In₅Ga₃Se₇S (P1, no. 1), neutral In interstitial, 32-atom simulation cell
functional: vdW-DF3-opt1
calculated widest DOS gap near the Fermi level E_F: 0.599 eV
calculated energy gap between occupied and unoccupied states: 0.000 eV

Fe₃Al₂Si₃ (P1̄, no. 2), Tl on the Al site (15-fold site), site fraction 1/8
functional: PBE0-1/3+SOC
calculated widest DOS gap near the Fermi level E_F: 2.086 eV
calculated energy gap between occupied and unoccupied states: 2.086 eV
experiment: undoped Fe3Al2Si3 (P-1): band gap = 0.18 eV (polycrystal, Arrhenius plot of resistivity)

K₃NaZn₂Sn₂ (Pm, no. 6)
functional: HSE06
calculated widest DOS gap near the Fermi level E_F: 0.466 eV
calculated energy gap between occupied and unoccupied states: 0.466 eV

Cr₂Ag₂SbS₆ (C2/m, no. 12)
functional: HSE06
calculated widest DOS gap near the Fermi level E_F: 0.650 eV
calculated energy gap between occupied and unoccupied states: 0.650 eV
largest atomic spin magnetic moment: 2.882 Bohr magnetons

zircon-type GdVO₄, Ir on the vanadium site, site fraction 1/6
functional: SOGGA11
calculated widest DOS gap near the Fermi level E_F: 1.592 eV
calculated energy gap between occupied and unoccupied states: 0.569 eV

Be₄Cu₈Sn₄PS₁₅ (Cm, no. 8)
functional: HSE06
calculated widest DOS gap near the Fermi level E_F: 0.723 eV
calculated energy gap between occupied and unoccupied states: 0.000 eV

Y₃In₃Ga₂N₈ (Pm, no. 6), neutral In vacancy (site 3 of 3), 32-atom simulation cell
functional: GW (G0W0 from r2SCAN)
calculated widest DOS gap near the Fermi level E_F: 1.012 eV
calculated energy gap between occupied and unoccupied states: 1.012 eV

rhombohedral LaAlO₃, Ni on the Al site, 25% Ni-doped
functional: HSE06
calculated widest DOS gap near the Fermi level E_F: 3.136 eV
calculated energy gap between occupied and unoccupied states: 0.000 eV
net spin magnetic moment per cell: 1 Bohr magnetons
largest atomic spin magnetic moment: 1.202 Bohr magnetons
experiment: undoped LaAlO3 (R-3c): band gap = 5.6 eV (single crystal, optical measurement)

tetragonal LaVO4 (I41/amd), Sr substituting for V, 1 in 6
functional: HSE06
remark: doubtful
calculated widest DOS gap near the Fermi level E_F: 1.940 eV
experiment: undoped LaVO4 (monoclinic monazite, P21/c): band gap = 3.5 eV (powder)

MgHgO₂ (R3̄m, no. 166), Ag on the Hg site, site fraction 1/13
functional: PBEsol
remark: doubtful: the moment doesn't fit the electron count, so bands are partly filled on this k-mesh
calculated widest DOS gap near the Fermi level E_F: 1.935 eV
calculated energy gap between occupied and unoccupied states: 0.000 eV

Y₆MoO₁₂ (R3̄, no. 148), La on the Y site, 16.7% La-doped
functional: MGGAC
calculated widest DOS gap near the Fermi level E_F: 2.852 eV
calculated energy gap between occupied and unoccupied states: 2.852 eV

Ga₆PAs₅ (Pm, no. 6), Bi on the As site (site 3 of 5), site fraction 1/10
functional: HSE06
calculated widest DOS gap near the Fermi level E_F: 1.017 eV
calculated energy gap between occupied and unoccupied states: 1.017 eV